{"compound": "In3Ga4BSb8", "space_group": "P3m1", "system": "+2.4% axial strain in the [11-20] direction", "method": "PBEsol", "atomic volume [Å³ per atom]": 29.6}
{"compound": "In5AlN6", "space_group": "Pm", "method": "HSE06", "atomic volume [Å³ per atom]": 14.6}
{"compound": "BaCo3O4", "space_group": "Cmmm", "method": "PBEsol", "atomic volume [Å³ per atom]": 14.3}
{"compound": "MgB4", "space_group": "Pnma", "method": "MS-PBEl", "atomic volume [Å³ per atom]": 9.0, "experiment": "volume = 9.04 Å³/atom (diffraction)"}
{"compound": "Pt9AuSn2", "space_group": "P4/mmm", "system": "+1% (001) biaxial strain", "method": "r2SCAN", "atomic volume [Å³ per atom]": 16.2}
{"compound": "La2S2HF", "space_group": "P-6m2", "method": "rSCAN", "atomic volume [Å³ per atom]": 18.8}
{"compound": "CoAlCl6", "space_group": "C2", "method": "optB88-vdW", "atomic volume [Å³ per atom]": 20.7}
{"compound": "AgCd2GaS4", "space_group": "I-42m", "method": "HSE06", "atomic volume [Å³ per atom]": 23.7, "experiment": "AgCd2GaS4 (Pmn21): volume = 23.30 Å³/atom (293 K, diffraction)"}
{"compound": "SnCd2S2Se", "space_group": "I4mm", "system": "+1.5% (110) biaxial strain", "method": "PBEsol", "atomic volume [Å³ per atom]": 22.3}
{"compound": "NbW2Mo4", "space_group": "I4mm", "method": "PBEsol", "atomic volume [Å³ per atom]": 15.7}
{"compound": "Hf3Zr5Zn2", "space_group": "Amm2", "method": "PBEsol", "atomic volume [Å³ per atom]": 20.4}
{"compound": "KMg4Sb3", "space_group": "R-3m", "method": "MACE-MPA-0 (machine-learned potential)", "atomic volume [Å³ per atom]": 31.0}
{"compound": "Sn2Cd2Se3Te", "space_group": "C2/m", "system": "P = 1.5 GPa", "method": "SOGGA", "atomic volume [Å³ per atom]": 24.5}
{"compound": "CuHg2GaSe4", "space_group": "Fmm2", "method": "PBEsol", "atomic volume [Å³ per atom]": 25.2}
{"compound": "Sr2CrTaO6", "space_group": "P4/mbm", "method": "PET-OMat-S (machine-learned potential)", "remark": "not the ground state", "atomic volume [Å³ per atom]": 12.7}
{"compound": "Cd5Hg2S7", "space_group": "R3m", "method": "PET-OMat-S (machine-learned potential)", "atomic volume [Å³ per atom]": 26.4}